Computed values

Compound; Symmetry; System; Theory; Remark; Cell volume per atom [Å³/atom]; expt.
Ge2Si3C2; R3m, #160; external pressure of 1.5 GPa; GFN1-xTB (tight binding); -; 16.2; -
CdMg5S5Se; P3m1, #156; -; DFT-PBEsol; -; 23.5; -
bismuth-IV; -; -; HSEsol; -; 30.5; Bi (R-3m): volume = 34.99 Å³/atom (4 K, diffraction)
Ta4Os; I4/m; -; DFT-PBEsol; -; 16.8; -
HgGa4As4Se; R3m, #160; uniaxial [1-100] strain of +2.4%; DFT-r2SCAN; -; 24.2; -
SnS2O8; C2/m, #12; external pressure of 2 GPa; rev-vdW-DF2; -; 12.3; -
half-Heusler NiMnSb; F-43m; +1.5% biaxial strain in the (001) plane; PET-OMat-S (machine-learned potential); -; 17.5; unstrained NiMnSb (F-43m): volume = 17.16 Å³/atom (diffraction)
Pt3AgAu; Cm, #8; ordered variant in Cm; EAM (force field); -; 15.5; -
Cs2Mg2Zn6As3P3; C2, #5; C2 configuration, 67% heteroatomic pairs; PET-OMat-S (machine-learned potential); -; 24.0; -
Sr4N2FCl; R-3m; -; DFT-PBEsol; -; 20.4; -
Ca4SnTe5; I4/mmm, #139; external pressure of 4.5 GPa; DFT-r2SCAN; -; 29.8; -
Sr2Sc2O5; P4/mmm, #123; -; vdW-DF2; -; 15.4; -
BaOsF6; R-3m, #166; external pressure of 10 GPa; DFT-HSE06; -; 13.2; -
TiPt2Al5; I4/mmm, #139; -; EAM (force field); doubtful: it relaxed to a cell whose proportions differ from the given one's by over 8%; 15.9; -
VNO2F6; Cmmm, #65; external pressure of 0.5 GPa; DFT (LDA); doubtful: it relaxed to a cell whose proportions differ from the given one's by over 8%; 10.3; -
gadolinium trifluoride (GdF3); P63/m, #176; -; DFT-PBEsol; -; 13.9; -